First-principles data

* Sn4 Y3 in #63: DFT (LDA) computed band gap 0.00 eV
* MgCu2In, (110) film, about 11 Å thick, with Au for the outermost Cu: BEEF-vdW computed band gap 0.00 eV
* Co1 Ni4 in #87: DFT (PBEsol) density of states within about 0.2 eV of the Fermi level 1.313 states/eV per atom, spin polarisation near the Fermi level -73.82 %, shear modulus (Hill average) 116.5 GPa, Young's modulus (Hill average) 299.6 GPa, elastic constant C11 361.5 GPa, elastic constant C12 153.7 GPa
* Pb1 S2 Sn1 in #14, 2D sheet, 2 layers: GW (G₀W₀@r2SCAN) computed smallest direct gap 2.168 eV
* Al1 O3 V1 (100) surface in #11, 4.9 Å film: PBEsol+U (remark: not the ground state) ionization potential 5.33 eV
* LaRuPdSi2 in I-4m2, Zr substituting for La, 1 in 9: DFT (r2SCAN) lattice constant a 4.126 Å, lattice constant c 10.30 Å, mean distance from the doped site to its 16 nearest neighbours 3.196 Å, change in volume per atom -1.812 %
* O4 V2 Zn1 in #141: DFT (PBEsol) lattice constant a 5.839 Å, lattice constant c 8.382 Å [lab value: a = 5.953, c = 8.374 Å (1.8 K, neutron powder diffraction)]
* Mg4 Pd3 in #148, copper-on-palladium substitution, 1 in 12: DFT (r2SCAN) (remark: doubtful) density of states within about 0.4 eV of the Fermi level 0.357 states/eV per atom